DFT results

Within PET-OMat-S (machine-learned potential), GdTiGe (space group I4/mmm) (-3% biaxial strain in the (001) plane) is found to have a total energy per atom referenced to zero strain of 15.99 meV atom⁻¹ and an average in-plane normal stress (+ tensile, − compressive) of -4.024 GPa.
NbW2Mo3S6Se6 (space group P-62m) (+3% strain along [0001], no Poisson relaxation) was studied in rev-vdW-DF2, where its mean nearest-neighbor separation equals 2.483 angstrom, its shortest W nearest-neighbour distance equals 2.427 angstrom and its distance from W to its farthest first-shell neighbor equals 2.427 angstrom.
A two-dimensional crystal of scandium(III) chloride (ScCl3) was studied in DFT (PBE), where its mean nearest-neighbor separation equals 2.507 angstrom, its height difference Δz between the highest and lowest atoms equals 2.862 angstrom, its lattice parameter along the a axis equals 6.481 angstrom and its mean distance d_avg of the 6 nearest atoms from the Sc site equals 2.507 angstrom.
Within RPBE, L12 Ni3Ge is found to have an avg. Fermi velocity vF of 1.562 10⁵ m/s.
TiO2(B) (space group C2/m) was studied in SevenNet-0 (machine-learned potential), where its volume per atom equals 12.2 A^3/atom. In experiments on TiO2 (P42/mnm), the volume is 10.40 Å³/atom (diffraction).
ordered Ba0.5Sr0.5TiO3 (space group Cm) (uniaxial strain ∥ [100]: -1%) was studied in DFT (PBEsol), where its volume per atom equals 12.3 A^3/atom.
ordered Hg0.25Zn0.75S (space group P3m1) ((0001) plane strained biaxially by +1.5%, remaining dimensions unchanged) was studied in DFT (PBE), where its mean nearest-neighbor separation equals 2.399 angstrom, its shortest Hg nearest-neighbour distance equals 2.557 angstrom and its distance from Hg to its farthest first-shell neighbor equals 2.572 angstrom.
Within DFT (PBE), antifluorite sodium selenide (space group Fm-3m) (uniaxial strain ∥ [001]: -1%) is found to have a frequency of the lowest Γ-point optical mode (negative values denote imaginary frequencies) of 155.3 cm-1 and an orientationally averaged electronic relative permittivity εr,∞ of 3.905.
ordered In0.5Al0.5P0.5Sb0.5 (space group Pmm2) (uniaxial strain ∥ [001]: -1%) was studied in DFT (LDA), where its volume per atom equals 26.2 A^3/atom.
KAgAlF5 (space group Pmmm) (under +1.12% shear between [001] and [100]) was studied in DFT (PBEsol), where its mean nearest-neighbor separation equals 2.035 angstrom, its shortest K nearest-neighbour distance equals 2.786 angstrom and its distance from K to its farthest first-shell neighbor equals 2.982 angstrom.
ThCoPb (space group P-62m) was studied in PET-OMat-S (machine-learned potential), where its volume per atom equals 22.3 A^3/atom.
rock-salt AgF (space group Fm-3m) (-0.5% biaxial strain in the (110) plane) was studied in DFT (PBEsol) (remark: doubtful), where its average DOS within approximately ±0.2 eV of the Fermi level equals 0.218 states/eV per atom.
Within DFT (PBE), MnFe2Pt (space group Pmm2) (+1.5% uniaxial strain along [010]) is found to have an average DOS within approximately ±0.2 eV of the Fermi level of 0.786 states/eV per atom, an electron spin polarization in an energy window around EF of -22.86 %, a largest on-site spin moment of 3.411 μB, a total energy per atom referenced to zero strain of 0.679 meV atom⁻¹ and a uniaxial normal stress (compression negative) of 1.332 GPa.
vacancy-ordered double perovskite cesium hexaiodotellurate (uniaxial strain ∥ [111]: +1%) was studied in PBE0@PBE, where its calculated E_gap equals 2.44 eV. As measured, unstrained Cs2TeI6 (Fm-3m) has a band gap of 1.5 eV (powder, 300 K, UV-vis absorption).
Fe4Co3Pd (space group Im-3m) was studied in DFT (LDA), where its average DOS within approximately ±0.2 eV of the Fermi level equals 1.218 states/eV per atom, its electron spin polarization in an energy window around EF equals -74.71 % and its largest on-site spin moment equals 2.663 μB.
HfTi3Se8 (space group Cmmm) (on the lattice of HfZr3Se8) was studied in vdW-DF2, where its magnetic moment per atom equals 0.09 μB per atom.
Within DFT (PBE), Ni2AuAg (space group C2/m) (ferromagnetic (100) planes stacked antiferromagnetically) is found to have a calculated E_gap of 0.00 eV.
Within PW91, ScZnAlO4 (space group R3m) ((0001) plane strained biaxially by -3.6%, remaining dimensions unchanged) is found to have an electron effective mass of 0.45 m_0.
TiSnS4 (space group P3m1) (at 1.5 GPa) was studied in PBE+rVV10L (remark: doubtful: the gap is so narrow that the bands may be inverted), where its reciprocal of the direction-averaged inverse hole effective mass equals 0.630 m_0.
Within MACE-MPA-0 (machine-learned potential), ordered PbZr0.6Hf0.4O3 (space group R3m) is found to have a frequency of the lowest Γ-point optical mode (negative values denote imaginary frequencies) of -39.51 cm-1.
ordered AlTe0.25Se0.375S0.375 (space group P3m1) was studied in PBE+D3(BJ), where its ΔEf equals -0.62 eV/atom.
Within rev-vdW-DF2, GaAlBAs3 (space group Cm) is found to have a ΔEf of -0.04 eV/atom.
Within DFT (LDA), ZrHf2IrSi4 (space group Pm) is found to have an average DOS within approximately ±0.2 eV of the Fermi level of 0.379 states/eV per atom.
Au3Cu5Sb8 (space group P-3m1) was studied in DFT (PBEsol), where its volume per atom equals 20.4 A^3/atom.